formula	symmetry	method	remark	result	measured
ScI₃Cl₂	No. 12	r2SCAN+rVV10	without LO-TO splitting	highest zone-center phonon 292 cm-1	-
SrSn₂As₂	No. 166	hybrid DFT (HSE06)	-	volume 28.0 Å³/atom	volume 27.27 Å³/atom (diffraction)
K₂NiF₅	No. 14	r2SCAN+U	-	lowest optical vibration at Γ in either order 24 cm⁻¹; spin-phonon shift at Γ 28 cm⁻¹	-
LaMg2P2	P-3m1	DFT (PBE)	-	volume 22.4 Å³/atom	-